First-principles data

Q: What does r2SCAN meta-GGA give for Li2Si3O7 (Pbcm)?
A: The Fröhlich coupling constant α for electrons is 1.86, the polaron binding energy for electrons is 188 meV, the electron polaron effective mass is 0.79 m₀ and the mean LO phonon frequency ωLO is 98 meV.

Q: What does HSE06 + spin-orbit coupling give for mobile electrons in Ca2BaSi3O9 (P-1)?
A: The thermopower at 300 K for a doping level of 1e+18 cm⁻³ is -390 μV K⁻¹, the thermopower at 300 K for a doping level of 1e+19 cm⁻³ is -200 μV K⁻¹ and the thermopower at 300 K for a doping level of 1e+20 cm⁻³ is -61 μV K⁻¹.

Task: estimate the r²SCAN + spin-orbit coupling result for trigonal Se (P3_121) (remark: The undoped crystal's own electrons and holes change the coefficient by 10 μV/K or more up to 10¹⁸ per cm³ at 900 K, and the second set's often at heavier doping and lower temperature too. Those values hang on the gap, and on giving electrons and holes the same relaxation time. r2SCAN usually makes a gap too narrow. HSE06 gives these bands a gap of 1.54 eV).
Answer: intrinsic a-axis thermopower at 600 K -169 μV K⁻¹, intrinsic a-axis thermopower at 900 K -28 μV K⁻¹, undoped c-axis Seebeck coefficient at 600 K -144 μV K⁻¹ and undoped c-axis Seebeck coefficient at 900 K -23 μV K⁻¹

Q: What does r2SCAN meta-GGA give for C40 CrSi2?
A: The C11 is 453 GPa, the C12 is 71.6 GPa, the C13 is 112 GPa, the C33 is 455 GPa and the C44 is 169 GPa.
Experiment gives it a C11 of 372.2 GPa (single crystal), a C12 of 45.3 GPa (single crystal), a C13 of 82.6 GPa (single crystal), a C33 of 385.2 GPa (single crystal) and a C44 of 149.1 GPa (single crystal).

Q: What does r²SCAN+rVV10 and r²SCAN give for HfGeS4 (Cmc2_1)?
A: The mean LO phonon frequency ωLO is 35 meV.

Task: estimate the r²SCAN + spin-orbit coupling result for mobile electrons in C16H14K2N6O5 (C2) (remark: The electrons are so heavy that they may hop rather than move in bands, which the calculation assumes).
Answer: thermopower at 600 K for a doping level of 1e+18 cm⁻³ -676 μV K⁻¹, thermopower at 600 K for a doping level of 1e+19 cm⁻³ -477 μV K⁻¹, thermopower at 600 K for a doping level of 1e+20 cm⁻³ -279 μV K⁻¹ and thermopower at 600 K for a doping level of 1e+21 cm⁻³ -82 μV K⁻¹

Q: What does r2SCAN meta-GGA give for Pr4O8PCl (Pmn2_1)?
A: The highest phonon frequency ω_max is 1075 cm-1, the ⟨ωph⟩ is 348 cm-1, the Debye temperature from the mean phonon frequency is 668 K, the largest gap in the phonon spectrum is 339 cm-1, the ZPE is 64.8 meV atom⁻¹ and the constant-volume specific heat (Cv, 298 K) is 0.356 J g⁻¹ K⁻¹.

Q: What does r2SCAN meta-GGA give for AlAuSm (Pnma)?
A: The EPC constant λ is 0.52, the partial λ of the lowest three phonon branches relative to λ_tot is 21 %, the superconducting critical temperature Tc in the absence of 4f moments is 1.0 K, the anisotropic superconducting Tc neglecting 4f magnetic moments is 1.1 K, the critical temperature Tc from McMillan's formula with 4f magnetism ignored is 1.2 K and the superconducting Tc^AD with 4f magnetism ignored is 1.2 K.

Q: What does r2SCAN meta-GGA give for Ga2GeS (I-42d) (remark: without LO-TO splitting)?
A: The highest Γ-point phonon frequency is 299 cm-1.

Q: What does r2SCAN meta-GGA give for LaScAs2O8 (P-3m1) (remark: has imaginary modes; without LO-TO splitting)?
A: The highest Γ-point phonon frequency is 956 cm-1.

Q: What does r2SCAN meta-GGA give for Zn2SiO5 (Imm2)?
A: The mean onsite force constant of the zinc atoms is 183 N/m, the mean onsite force constant of the silicon atoms is 761 N/m and the mean onsite force constant of the oxygen atoms is 299 N/m.

Q: What does r2SCAN meta-GGA give for rock-salt MgS (Fm-3m)?
A: The largest ωLO among the polar modes is 407 cm-1.
As measured, it has a zone-centre LO phonon of 430 cm⁻¹ (NaCl type).

Task: estimate the r2SCAN meta-GGA result for Cu2ZnTiS4 (I-42m).
Answer: maximum longitudinal piezoelectric modulus e 0.05 C/m2, highest longitudinal piezoelectric charge constant d 0.7 pC/N, maximum shear piezoelectric coefficient d 4.4 pC/N, hydrostatic charge coefficient dh (absolute value) 0.0 pC/N, piezoelectric voltage constant g33 maximized over crystal orientation 5.9 mV m/N and maximum thickness-mode electromechanical coupling coefficient k_t² 0.0 %

Q: What does r2SCAN meta-GGA give for B1 AgBr?
A: The square root of the per-axis mean-square displacement (MSD) of Ag at 298 K is 0.177 angstrom and the square root of the per-axis mean-square displacement (MSD) of Br at 298 K is 0.163 angstrom.

Task: estimate the r2SCAN meta-GGA result for Al2GeSe (I-42d) (remark: signs depend on the cell's orientation).
Answer: second-harmonic generation coefficient d14 -48.8 pm/V

Task: estimate the HSE06 + spin-orbit coupling result for mobile electrons in Ti3La2O9 (C2/m).
Answer: highest power factor normalised by the relaxation time at 300 K 8.3 ×10¹⁰ W/(m K² s), highest power factor normalised by the relaxation time at 600 K 22 ×10¹⁰ W/(m K² s) and highest power factor normalised by the relaxation time at 900 K 34 ×10¹⁰ W/(m K² s)

Task: estimate the PBEsol + spin-orbit coupling result for Ti2HfN (Cmmm).
Answer: EPC constant λ 0.20, partial λ of the lowest three phonon branches relative to λ_tot 36 %, SC transition temperature (Tc) 0.00 K, anisotropic Tc 0.00 K, γ (with electron-phonon mass enhancement) 4.2 mJ/(K² mol of formula units) and DOS at EF summed over both spin channels 0.37 per eV per atom

Q: What does r²SCAN+rVV10 and r²SCAN give for Sr4GeP4 (P-43n)?
A: The mean LO phonon frequency ωLO is 33 meV.

Q: What does r2SCAN meta-GGA give for Ni2P (P-62m)?
A: The plasma frequency is 3.8 eV, the root-mean-square Fermi velocity is 0.30 ×10⁶ m/s, the DOS at EF summed over both spin channels is 0.67 per eV per atom, the EPC constant λ is 0.49, the electron–phonon transport coupling constant λtr is 0.55 and the phonon energy at 50% of the integrated transport EPC strength λtr is 16 meV.

Task: estimate the HSE06 + spin-orbit coupling result for holes in LaAsS (Pnma).
Answer: maximum PF/τ at 600 K with a Seebeck coefficient of at least 100 μV/K in magnitude 12 ×10¹⁰ W/(m K² s)

Q: What does r2SCAN meta-GGA give for Pd2ZrMgSb2 (I-42d)?
A: The constant-volume specific heat (Cv, 298 K) is 0.249 J g⁻¹ K⁻¹.

Task: estimate the HSE06 + spin-orbit coupling result for mobile electrons in rhombohedral BiBaO3.
Answer: maximum PF/τ at 600 K with a Seebeck coefficient of at least 100 μV/K in magnitude 20 ×10¹⁰ W/(m K² s)

Task: estimate the r2SCAN meta-GGA result for AlLaBaO4 (P2_12_12_1) (for T = 300 K).
Answer: phonon frequency at 50% of cumulative κ_lat (grain size 100 nm) 57 cm-1 and phonon frequency at 90% of cumulative κ_lat (grain size 100 nm) 250 cm-1

Task: estimate the r²SCAN + spin-orbit coupling result for holes in Mg4Te3S (Pmn2_1).
Answer: thermopower at 300 K for a doping level of 1e+18 cm⁻³ 583 μV K⁻¹, thermopower at 300 K for a doping level of 1e+19 cm⁻³ 387 μV K⁻¹, thermopower at 300 K for a doping level of 1e+20 cm⁻³ 208 μV K⁻¹ and thermopower at 300 K for a doping level of 1e+21 cm⁻³ 74 μV K⁻¹